Compound, Space group, Case, lab value, Method, Remark, Result
La2Ta2O7Br2, C2/m, -, -, r2SCAN, -, theoretical density 6.84 g/cm^3; formation energy ΔEcp relative to the most competing phases 71 meV atom⁻¹; cohesive energy 6.70 eV atom⁻¹
Ir3In3As4, Im-3m, -, -, r2SCAN+rVV10, -, theoretical density 11.06 g/cm^3; formation energy ΔEcp relative to the most competing phases 154 meV atom⁻¹; cohesive energy 4.58 eV atom⁻¹; density of states at the Fermi level 0.21 per eV per atom
ZnB2O4, Pc, -, -, HSE06, -, calculated bandgap 6.76 eV
ZnB6N6, P31m, -, -, r2SCAN, -, total magnetic moment per atom 0.00 μB/atom
B20 ruthenium monosilicide, -, -, band gap = 0.31 eV (activated resistivity), HSE06, -, calculated lowest direct bandgap 0.84 eV; calculated Eg^SOC 0.65 eV
La6O8(O2), C2/m, -, -, HSE06, -, calculated lowest direct bandgap 5.34 eV; calculated Eg^SOC 5.27 eV
Y2Bi4O8Te, P4/mmm, -, -, r2SCAN+rVV10, -, total magnetic moment per atom 0.00 μB/atom
K2SrO2, Pbcn, -, -, r2SCAN+rVV10, -, bulk modulus K 36 GPa
Sc4Zr3O12, P-1, (10-1) surface, -, r2SCAN, -, surface formation energy 1.16 J m-2
Zr4AlC2, Cmcm, (001) surface, -, r2SCAN, -, surface formation energy 1.87 J m-2
YPu2, P6/mmm, -, -, r2SCAN, -, shear modulus 22 GPa; E 56 GPa
CuMg7Hg23BS32, Cm, -, -, HSEsol, -, formation energy from the elements -0.54 eV atom⁻¹
ScCuAl2, Fm-3m, (110) surface, -, r2SCAN, -, surface formation energy 0.86 J m-2
Cs2Mg25H52, C2/m, -, -, r2SCAN+rVV10, -, total magnetic moment per atom 0.00 μB/atom
Sr3U2N6, C2/m, -, -, r2SCAN, -, ε∞ (r2SCAN) 7.67
Ba31O30(OH)Br, C2, -, -, r2SCAN, -, total magnetic moment per atom 0.00 μB/atom
CuSc23Se24S24, P1, -, -, HSE06, -, calculated Eg^SOC 0.52 eV
FeAl31O48, P1, -, -, r2SCAN, the magnetic order is undecided, total magnetic moment per atom 0.06 μB/atom
Pa3AsN4, Cmcm, -, -, r2SCAN, -, shear modulus 48 GPa; E 131 GPa
Sr2RuTaO6, P21/c, -, -, r2SCAN, -, shear modulus 75 GPa; E 199 GPa
SbO(SO4)F, P21/c, -, -, r2SCAN+rVV10, -, formation energy from the elements -1.51 eV atom⁻¹
MgVO2, P2/c, -, -, r2SCAN, -, total magnetic moment per atom 0.00 μB/atom
Ni2Pt, Amm2, "(001) surface, slab: large", -, RPBE, -, RPBE adsorption energy of H2O -0.06 eV; RPBE adsorption energy of NH3 -0.63 eV; RPBE adsorption energy difference (H2O minus NH3) 0.57 eV
C38-type manganese aluminum germanide, -, -, -, r2SCAN, -, formation energy from the elements -0.20 eV atom⁻¹
SrYS2, P4/nmm, -, -, r2SCAN+rVV10, -, bulk modulus K 74 GPa
Ta10Ge6Si, P-31m, (10-11) surface, -, r2SCAN, -, surface formation energy 1.96 J m-2
BiInF8, C2/m, -, -, DD-RSH-CAM, -, calculated Eg (DD-RSH-CAM) 9.34 eV
La2RuRhGe2, P-4m2, (001) surface, -, r2SCAN, -, surface formation energy 0.44 J m-2
Ru2AlGe, Fm-3m, (211) surface, -, r2SCAN, -, WF 4.51 eV
LiHgZnInS4, I-4, -, -, r2SCAN+rVV10, -, total magnetic moment per atom 0.00 μB/atom
Nb2C, Pnma, -, -, r2SCAN, -, shear modulus 127 GPa; E 323 GPa
CuMnS2, Cm, -, -, r2SCAN, -, total magnetic moment per atom 0.00 μB/atom